Simulation summary

Task: estimate the HSEsol result for MgZn₁₅Be₁₆Te₃₂ in I-4m2.
Answer: calculated bandgap energy 2.5 eV

Task: estimate the DD-RSH-CAM with spin-orbit coupling result for chalcopyrite BeSnP₂.
Answer: calculated bandgap energy 1.7 eV

Q: What does r2SCANh give for Pb8Zr7NbO24 in Pm-3m?
A: The calculated bandgap energy is 0.0 eV.

Task: estimate the HSE06 result for Sc₄Sb₃ in I-43d.
Answer: calculated bandgap energy 0.0 eV

Task: estimate the r2SCANh result for Cu₁₆In₇Al₈BSe₁₆S₁₆ in P1.
Answer: calculated bandgap energy 1.8 eV

Task: estimate the DD-r2SCANH with spin-orbit coupling result for BiAl(BO₃)₂ in C2.
Answer: calculated bandgap energy 6.9 eV

Task: estimate the HSE06 result for Ba₂ZrSnO₆ in Fm-3m.
Answer: calculated bandgap energy 5.9 eV
As measured, BaZr0.5Sn0.5O3 (alloy, Pm-3m) has a band gap of 4.2 eV (UV-vis diffuse reflectance at room temperature).

Q: What does r²SCAN give for matlockite-type BaClF in P4/nmm?
A: The calculated bandgap energy is 6.0 eV.